Calculated properties

| crystal | symmetry | system | method | result | experiment |
|---|---|---|---|---|---|
| L10 VIr | P4/mmm | +1.5% biaxial strain in the (001) plane | WC | DOS within ~0.2 eV of E_F 1.095 states/eV per atom; average Fermi velocity 4.255 10⁵ m/s | - |
| BiFeO₃ | No. 160 | - | DFT-PBE | DOS within ~0.2 eV of E_F 0.500 states/eV per atom; spin polarisation in the vicinity of the Fermi level -56.67 %; maximum spin magnetic moment on a single atom 2.960 Bohr magnetons | BiFeO3 (rhombohedrally distorted perovskite, R3c): ordered moment 4.11 μB (single crystal, for Fe) |